Boltzmann equation in r2SCAN+rVV10, with Mg's mass set to 65.4 gives ilmenite-type MgGeO3 [R-3] (temperature: 300, grain: 20, mass of: Mg, mass: 65.4) an off-diagonal share of the phonon thermal conductivity at 300 K from r2SCAN Boltzmann transport with one atomic species assigned a different mass of 1.89 %, a r2SCAN BTE 4ph share of heat-carrying phonon scattering at T = 300 K with mass substitution on one element of 3.0 %, a phonon mean free path at 50% cumulative lattice thermal conductivity at 300 K (BTE, r2SCAN, one element's mass changed) of 74.5 nm, a lattice thermal conductivity along the a axis at 300 K from the Boltzmann transport equation in r2SCAN with the atomic mass of one element changed of 17.32 W/m-K, a κL along b at 300 K (r2SCAN, phonon BTE, modified mass for one element) of 17.32 W/m-K and a κL along c at 300 K (r2SCAN BTE, mass of one atomic species changed) of 15.06 W/m-K.

r2SCANh gives LT-zirconium molybdate a volume per atom of 18.0 A^3/atom. In experiments on ZrMo2O8 (Pmn21), the volume is 17.87 Å³/atom (diffraction).

DFT-r2SCAN gives the Sr2Cd6In(201) surface [Cmcm] (remark: perhaps lowered by a distortion) a surface energy γ of 0.62 J m-2.

DFT-r2SCAN predicts that the TaMo(111) surface [Cmmm] has a work function Φ of 4.68 eV.

DFT-r2SCAN gives the dicobalt boride(001) surface [I4/mcm] a surface energy γ of 2.79 J m-2.

r2SCAN, quasi-harmonic to first order gives A15 Nb3Ir a r²SCAN orientation-averaged coefficient of linear thermal expansion at 300 K of 5.2 ppm/K, a r2SCAN average linear TEC in the range 300–1000 K of 5.4 ppm/K, a r2SCAN Grüneisen parameter γ at 300 K of 1.56 and an αV BT (300 K, r²SCAN) of 3.63 MPa/K.

strained cells' levels (r2SCAN, without spin-orbit coupling) gives GdFeO3-type BiRhO3 a deformation potential constant for holes of 2.4 eV.

DFT-HSE06 gives Sr6N3ClF2 [P-3m1] a calculated smallest direct band-gap energy Eg,dir of 2.78 eV.